First-principles data

monoclinic Mo2Bi2O9 [P21/c] by PBE+U → highest Γ phonon frequency (with NAC) 901 cm-1
wurtzite InN [P63mc] by BLYP → atomic volume 16.7 Å³/atom; vs measured: volume = 15.39 Å³/atom (diffraction)
L12 Rh3Ti by revPBE+D3 → a-axis lattice constant 3.786 Å; vs measured: a = 3.845 Å (annealed at 600 to 900 C)
tetragonal In2HgTe4 [I-42m], on the r2SCAN+rVV10 structure by G0W0@r2SCAN, plus r2SCAN's shift by spin-orbit coupling → calculated minimum vertical gap between the valence and conduction bands 1.09 eV; vs measured: band gap = 0.9 eV (defect stannite, single crystal, 300 K, direct, E perpendicular to c, electroreflectance)
Tl4Ta2S11 [P-1] by vdW-DF2 → calculated bandgap 1.52 eV
hcp Tl by PBEsol → C33 59.2 GPa, C44 9.0 GPa, C66 4.0 GPa; vs measured: C33 = 52.8 GPa (single crystal, 300 K), C44 = 7.2 GPa (hexagonal, single crystal, 298 K), C66 = 2.7 GPa (hcp, 300 K)
tetragonal SnGa4Ba4Se12 [P-421c] by PBEsol → calculated minimum vertical gap between the valence and conduction bands 1.35 eV; vs measured: band gap = 2.16 eV (tetragonal)
tetragonal ZnBr2 [I41/acd] by B3LYP (remark: it relaxed far from the starting structure) → calculated bandgap 5.00 eV
tetragonal Fe2As [P4/nmm] by PBE+U → magnetic moment 0.10 μ_B/atom
hydroxyl topaz (Al2SiO6H2) [Pnma] by SCAN → atomic volume 8.1 Å³/atom
orthorhombic BaSO4 [Pnma] by r2SCANh → static dielectric constant κ 10.7; vs measured: static permittivity = 7.3 (barite, powder, mineral filler grade)
zinc-blende InP [F-43m] by r2SCANh → calculated bandgap 1.52 eV; vs measured: band gap = 1.35 eV (300 K)
monoclinic Ga4BaSe7 [Pc] by r2SCAN+rVV10 → calculated bandgap 2.12 eV; vs measured: band gap = 2.73 eV
marcasite-type FeSe2 by r2SCAN → isotropic modulus of rigidity 102 GPa, effective isotropic Young modulus Y 240 GPa, isotropic transverse contraction ratio 0.180, C11 248 GPa, C12 41.9 GPa, C13 81.3 GPa
AlB2-type HfB2 [P6/mmm] by revTPSS → C33 481 GPa, C44 287 GPa, C66 282 GPa
body-centered cubic V by rVV10 → isotropic modulus of rigidity 38.7 GPa, effective isotropic Young modulus Y 108 GPa, isotropic transverse contraction ratio 0.402, C11 265 GPa, C12 144 GPa, C13 144 GPa; vs measured: shear modulus = 46.8 GPa (bcc), Young's modulus = 134 GPa, Poisson's ratio = 0.36 (commercial-purity metal), C11 = 229 GPa (bcc), C12 = 119 GPa (single crystal, 300 K)